Calculated properties

compound; space group; system; functional; remark; result; lab value
Ga2SeS; #6; free-standing 2D crystal, N = 2 layers; rVV10; -; conduction band minimum below the vacuum level 4.43 eV; -
TiCuGeSi; #129; neutral Va(Si), 32-atom host supercell; DFT-HSE06; -; N(E) within ~0.4 eV of E_F 0.377 states/eV per atom; -
MgCd5SeTe5; #6; P(Se), 1-in-4 replacement; PET-MAD-S 1.6 (machine-learned potential); -; ΔE_sub 1.54 eV; -
Po2Bi2S; #166; free-standing 2D crystal, 1-layer; rev-vdW-DF2; -; conduction band minimum below the vacuum level 4.48 eV; -
rhombohedral LiNbO3; #161; neutral Li(Nb), relative to the pure elements, supercell of 40 atoms; vdW-DF; doubtful: it includes the strain energy of another functional's geometry; defect formation energy 11.25 eV; -
(1 0 0) CoCu4Al5 surface; #12; 10.0 Å thin film; r²SCAN+rVV10; doubtful: it includes the strain energy of another functional's geometry; surface energy σ 2.02 J/m2; -
Li3LuBr6; #5; neutral O(i), relative to the pure elements, supercell of 50 atoms; DFT-r2SCAN; -; defect formation energy 0.26 eV; -
Al6AsSb5; Pmm2; -; DFT-HSE06; -; "calculated largest gap near E_F 1.463 eV; calculated energy gap between occupied and unoccupied states 1.463 eV"; -
(10-10) Ba2In6Sn surface; #164; 11.7 Å thin film; DFT-r2SCAN; -; "mean nearest-neighbour distance 3.139 Å; slab thickness between the outermost nuclei 10.25 Å; minimum nearest-neighbour distance 2.969 Å"; -
(11-20) Mn2AuN surface; #166; 4.3 Å thin film; PBEsol+DMFT; -; calculated VBM–CBM gap 0.00 eV; -
Ca2Pb4TeSe3S2; #25; -; r²SCAN-L; -; average electron effective mass 0.24 m_e; -
C40 TaGe2; #181; -; PET-OMat-S (machine-learned potential); -; atomic volume 16.5 Å³ per atom; volume = 15.79 Å³/atom (diffraction)
Nb2BGe; #194; Ga(Ge), 1-in-8 replacement; WC; -; N(E) within ~0.4 eV of E_F 0.450 states/eV per atom; -
NbSi; #198; -; TM; -; N(E) within ~0.4 eV of E_F 0.492 states/eV per atom; -
WMo4S5Se5; #8; free-standing 2D crystal, N = 2 layers; HSE06+D3(BJ); -; calculated E_g (direct) 1.843 eV; -
Ti4Mo3; -; (10-11) thin film, ~11 Å thick ({433} of the parent cubic lattice); BEEF-vdW; -; N(E) within ~0.2 eV of E_F 1.560 states/eV per atom; -
Sn3SiSe5O3; C2; -; DFT-r2SCAN; doubtful: the cell and its end members may not have kept one structure; enthalpy of mixing ΔH_mix from the C222 end members Sn3SiO8 and Sn3SiSe8 303.4 meV atom⁻¹; -
(0 0 1) TiRh2 surface; #62; 15.6 Å thin film; r²SCAN+SOC; -; N(E) within ~0.2 eV of E_F 0.637 states/eV per atom; -
orpiment (As2S3); P21/c; Br substituting for S (site 1 of 3), 1 in 24; DFT (LDA); doubtful: it includes the strain energy of another functional's geometry; ΔE_sub 0.12 eV; -
HfNb5C4; C2/m; (100) surface, 6.6 Å film; HSEsol; doubtful; N(E) within ~0.2 eV of E_F 0.617 states/eV per atom; -
Ti3Ir2NiGa3; #189; -; r²SCAN+rVV10; -; atomic volume 14.4 Å³ per atom; -
MgCdZn2Te4; #38; -; DFT-r2SCAN; -; "unit cell dimension a 4.448 Å; b 8.883 Å; lattice parameter c 12.74 Å"; -
(11-20) SrBi2O6 surface; #162; 5.6 Å thin film; DFT-r2SCAN; -; IP 7.43 eV; -
Zr3TiIn3Se8; #166; neutral Va(Zr), relative to the pure elements, supercell of 30 atoms; DFT-PBEsol; -; defect formation energy 2.34 eV; -